| formula | space group | system | experiment | theory | remark | result |
|---|---|---|---|---|---|---|
| Ca2TiSnO6 | Fm-3m, no. 225 | - | - | rigid-ion Morse (force field) | doubtful: the cell is unstable against strain in DFT | Hill-averaged shear modulus GH 95.76 GPa; Hill-averaged Young's modulus 241.4 GPa; elastic constant C11 296.1 GPa; elastic constant C12 104.1 GPa; elastic constant C44 95.57 GPa; Poisson's ratio (Hill) 0.261 |
| MoReS3Se | P3m1, no. 156 | ε_biax = +1.5% in the (0001) plane | - | PBE+D3(BJ) | - | DOS near EF (about ±0.2 eV) 0.477 states/eV per atom; energy difference ΔE with respect to the unstrained lattice 4.348 meV per atom; mean biaxial stress (tension positive) 2.617 GPa |
| Co2PtGe | Fm-3m | - | - | SevenNet-l3i5 (machine-learned potential) | - | lowest ω_opt(Γ) (< 0 if imaginary) 123.9 cm⁻¹ |
| Ge2Sb4SeTe7 | Cm | -0.8% uniaxial strain along [010] | - | rVV10 | - | energy difference ΔE with respect to the unstrained lattice 0.328 meV per atom; uniaxial stress (tension positive) -0.412 GPa |
| MgNiFe4O8 | R3m, no. 160 | pressurized to 6 GPa | - | SCAN | - | DOS near EF (about ±0.4 eV) 0.610 states/eV per atom; spin polarisation in the vicinity of the Fermi level 23.37 %; largest atomic spin magnetic moment 3.811 μ_B |
| Ga5AlP6 | P3m1 | - | - | GGA-PBEsol | doubtful | electron effective mass 0.32 m₀ |
| Ir2Ni6GeSi7 | Pm, no. 6 | - | - | r²SCAN | - | shortest Ir–neighbor distance in the first coordination shell 2.332 Å; distance from iridium to the furthest atom in its first coordination sphere 2.893 Å |
| rutile GeO2 | P42/mnm | -1% uniaxial strain along [001] | unstrained GeO2 (rutile-type, P42/mnm): highest zone-centre phonon = 873 cm⁻¹ (300 K, micro-Raman spectroscopy) | GGA-PBEsol | without LO-TO splitting | ω_max(Γ) 820 cm⁻¹ |
| Cs3KAg2Sb2 | Pm, no. 6 | ε_biax = -3% in the (001) plane | - | GGA-PBE | - | distance from cesium to the furthest atom in its first coordination sphere 5.127 Å; (001) out-of-plane strain 4.374 % |
| Ti2CN | P4/mmm, no. 123 | pressurized to 2 GPa | - | GGA-PBEsol | - | volume per atom 9.5 Å³ per atom |
| InGaPAs | P3m1 | -2.4% biaxial strain in the (0001) plane | - | MACE-MPA-0 (machine-learned potential) | - | volume per atom 24.4 Å³ per atom |
| W2MoN3 | Amm2 | +2% biaxial strain in the (001) plane | - | r²SCAN | - | DOS near EF (about ±0.2 eV) 0.537 states/eV per atom; mean biaxial stress (tension positive) 14.85 GPa |
| TaNb3P4 | R-3m | - | - | MACE-MPA-0 (machine-learned potential) | without LO-TO splitting | ω_max(Γ) 371 cm⁻¹ |
| TiSiO4 | P-3m1 | - | - | rigid-ion Morse (force field) | without LO-TO splitting | ω_max(Γ) 1113 cm⁻¹ |
| w-BN | P63mc, no. 186 | - | BN (hexagonal (h-BN), P63/mmc): smallest direct gap = 6.4 eV (film, 300 K, photocurrent spectroscopy) | revPBE | - | computed lowest direct bandgap 8.334 eV |
| Li6CSe | P-6m2, no. 187 | pressurized to 9 GPa | - | GGA-PBEsol | - | DOS near EF (about ±0.2 eV) 0.107 states/eV per atom |
| Cd2SnSe2Te | Imm2 | - | - | r2SCAN+rVV10 | - | DOS near EF (about ±0.2 eV) 0.181 states/eV per atom |
| HgMgSeTe | P4/mmm | - | - | PET-OMat-S (machine-learned potential) | without LO-TO splitting | ω_max(Γ) 171 cm⁻¹ |
| Hg3Se2Te | P63mc, no. 186 | - | - | PET-OMAD-S+D3(BJ) (machine-learned potential) | without LO-TO splitting | ω_max(Γ) 182 cm⁻¹ |
| HfF2I2 | Cmmm | +1.6% uniaxial strain along [100], other dimensions held | - | SevenNet-l3i5+D3(BJ) (machine-learned potential) | - | energy difference ΔE with respect to the unstrained lattice 3.732 meV per atom; uniaxial stress (tension positive) 2.366 GPa |
| Pb2ZrSnO6 | R3m, no. 160 | ε_biax = +1.6% in the (0001) plane | - | GGA-PBE | - | electron effective mass 0.35 m₀ |
| CrGeO4 | Cmmm, no. 65 | - | - | GGA-PBE | - | density 5.339 g/cm3; average nearest-neighbor distance ⟨dNN⟩ 1.902 Å; cell parameter a 6.351 Å; b-axis length 6.359 Å; c lattice constant 2.905 Å; ⟨d⟩ from the Cr site to its 6 NNs 1.917 Å |
| Sc2Se2Te | I-4m2, no. 119 | - | - | SevenNet-0 (machine-learned potential) | without LO-TO splitting | ω_max(Γ) 269 cm⁻¹ |
| In2GaSe3 | C2/m, no. 12 | ε_biax = -4.5% in the (001) plane | - | HSE06@PBE | - | computed lowest direct bandgap 2.117 eV |